First-principles data

PET-MAD-S 1.6 (machine-learned potential) predicts that cubic ordered Ta0.25Nb0.75C (space group #221) has a lowest optical phonon at the zone centre (negative if imaginary) of -76.36 cm⁻¹.

SCAN gives orthorhombic CdHg3STe3 (space group #38) a computed band gap of 0.0 eV.

PBEsol gives CrB2 (space group Cmmm) (spins parallel) a volume of 7 Å³ per atom. In experiments on CrB2 (P6/mmm), the volume is 7.82 Å³/atom (diffraction).

HSE06+D3 gives trigonal In7GaTe3Se5 (space group #156) (under an applied pressure of 3 GPa) a computed smallest direct gap of 0.773 eV.